Computed values

We ran PBEsol on Ge₆O [P3̄1m, no. 162] (10 GPa) and found that its cell volume per atom is 15.3 Å³/atom. We ran LDA on NiAg4 [C2/m] and found that its cell volume per atom is 14.9 Å³/atom. When Li₂NbO₆Ta [R3, no. 146] (uniaxial [0001] strain of +2%) is calculated with PBEsol, the harmonic mean of the directional hole effective masses is 1.832 m0, the energy relative to the unstrained structure is 2.587 meV atom⁻¹ and the uniaxial tensile stress (negative in compression) is 4.202 GPa. When 4H-ZnS [P63mc] (started as P63mc (form 2)) is calculated with PBEsol, the relative energy E_rel vs. the P63mc (form 1) polymorph is 0.22 meV atom⁻¹. When AlLi₅N₂Te [P4/mmm, no. 123] is calculated with LDA, the electron effective mass m* is 0.24 m0. We ran PET-OMAD-S (machine-learned potential) on NiAs-type STi (+1.5% (0001) biaxial strain) and found that its cell volume per atom is 14.5 Å³/atom. As measured, unstrained STi (P63/mmc) has a volume of 15.18 Å³/atom (diffraction). When a sheet of ZrSSe is calculated with GFN1-xTB (tight binding), the computed lowest direct band-gap energy E_dir is 0.750 eV. When AlAs₅Ga₄ [R3m, no. 160] is calculated with PBE+D3, the cell volume per atom is 23.3 Å³/atom. When LiSi2N3 [Cmc21] (+1.12% shear strain between [100] and [001]) is calculated with PET-OMat-S (machine-learned potential), the energy relative to the unstrained structure is 0.419 meV atom⁻¹ and the shear stress τ is 1.189 GPa. When InN₄Sc₃ [R3̄m, no. 166] is calculated with PBE, the incompressibility is 189 GPa. We ran rev-vdW-DF2 on Ga2NP [P3m1] and found that its cell volume per atom is 15.2 Å³/atom. We ran PET-OMAD-S (machine-learned potential) on O₅TiW [Pmn2₁, no. 31] (+2.4% (001) biaxial strain) and found that its cell volume per atom is 13.5 Å³/atom. We ran PBE on FeMn₂Pd₄Pt [Pmm2, no. 25] (fixed Mn₂FePtNi₄ cell) and found that its mean density of states in a window of roughly ±0.2 eV centred on EF is 0.983 states/eV per atom, its spin polarisation in the vicinity of the Fermi level is 38.03 % and its largest local spin magnetic moment μ_spin is 3.349 Bohr magnetons. We ran PBE on NiPd [P3̄m1, no. 164] and found that its incompressibility is 174 GPa. We ran PBEsol on CsSnI2Br [Imma] (C2/m order) and found that its ΔE vs. P4/mmm order is 2.334 meV atom⁻¹. When spinel Cr₂CuS₄ (1.5 GPa) is calculated with SevenNet-l3i5 (machine-learned potential), the cell volume per atom is 16.8 Å³/atom. Experimentally, Cr2CuS4 (Fd-3m) at ambient pressure has a volume of 16.91 Å³/atom (diffraction). When a sheet of Bi2S3 (+6% uniaxial strain along a shortest lattice vector) is calculated with PBE+D3, the IP is 6.44 eV. When BaPbSn2Se6 [P4/mmm] is calculated with SevenNet-l3i5 (machine-learned potential), the cell volume per atom is 29.2 Å³/atom. We ran TPSS on CuPdSn₈ [C222, no. 21] and found that its mean density of states in a window of roughly ±0.2 eV centred on EF is 0.423 states/eV per atom. When IF3 [Cmc21] (+4.5% shear strain between [001] and [010]) is calculated with rev-vdW-DF2, the electron effective mass m* is 3.06 m0. We ran HSE06 on AlAs₂B [R3m, no. 160] (fixed GaBAs₂ cell) and found that its computed energy gap is 1.23 eV. We ran revPBE on a sheet of BiSb3Se6 (+0.75% biaxial strain in its plane) and found that its electron affinity (EA) is 4.85 eV. We ran SevenNet-l3i5 (machine-learned potential) on Co₃GeIrSi₃ [R3, no. 146] (remark: without LO-TO splitting) and found that its highest-frequency Γ mode without LO–TO splitting is 401 cm-1. When AsIZn₂ [P3m1, no. 156] is calculated with PBE+D3, the computed lowest direct band-gap energy E_dir is 0.268 eV.